When tetragonal Mn$_{7}$Pd$_{9}$ (I4/mmm) is calculated with BEEF-vdW (remark: not the ground state), the net magnetic moment μ is 2.0 μB per atom.
When rhombohedral Hf$_{2}$VS$_{6}$ (R-3) is calculated with LDA, the net magnetic moment μ is 0.1 μB per atom.
We ran BLYP on tetragonal Mn$_{2}$Fe$_{3}$Co$_{5}$ (P4/mmm) (at a pressure of 12 GPa) and found that its net magnetic moment μ is 0.7 μB per atom.
We ran r2SCAN+rVV10 on MnGe2SeTe2 (I4/mmm) (remark: not the ground state) and found that its net magnetic moment μ is 0.8 μB per atom.
We ran HISS on V4S2Te3Se3 (Pm) and found that its net magnetic moment μ is 0.4 μB per atom.
We ran TM on cubic MnGa$_{4}$ (Im-3m) and found that its net magnetic moment μ is 0.0 μB per atom.
We ran HISS on orthorhombic MnPtFe$_{4}$ (Cmmm) and found that its net magnetic moment μ is 2.8 μB per atom.
We ran r2SCAN+SOC on triclinic C$_{12}$H$_{11}$Cl$_{3}$CoN$_{6}$ (P-1) and found that its net magnetic moment μ is 0.1 μB per atom.
We ran PBEsol on Ti4MnAu3 (P4/mmm) and found that its net magnetic moment μ is 0.1 μB per atom.
We ran HSEsol on VAu5Ag2 (I4/mmm) and found that its net magnetic moment μ is 0.3 μB per atom.
When L10 FeNi (+1.2% axial strain in the [001] direction) is calculated with WC, the net magnetic moment μ is 1.6 μB per atom. When unstrained Fe0.5Ni0.5 (alloy, Fm-3m) is measured, the saturation moment per atom is 1.69 μB (experimental value quoted from Swartzendruber et al.).
When tetragonal MoCo$_{5}$Si$_{4}$ (P4/mmm) (at the lattice parameters of MoRu$_{5}$Si$_{4}$) is calculated with PBEsol+SOC, the net magnetic moment μ is 0.4 μB per atom.
We ran PBEsol on monoclinic V$_{2}$MnSn$_{5}$Si (C2) and found that its net magnetic moment μ is 0.1 μB per atom.
We ran PBEsol on tetragonal Ti$_{5}$MoCu$_{4}$ (P4/mmm) (at the lattice parameters of Ti$_{5}$MoRu$_{4}$) and found that its net magnetic moment μ is 0.3 μB per atom.
We ran LDA on orthorhombic MnCr$_{6}$Ga$_{6}$ (Immm) and found that its net magnetic moment μ is 0.3 μB per atom.
When cubic UAs (Fm-3m) is calculated with PBEsol+SOC, the net magnetic moment μ is 0.8 μB per atom.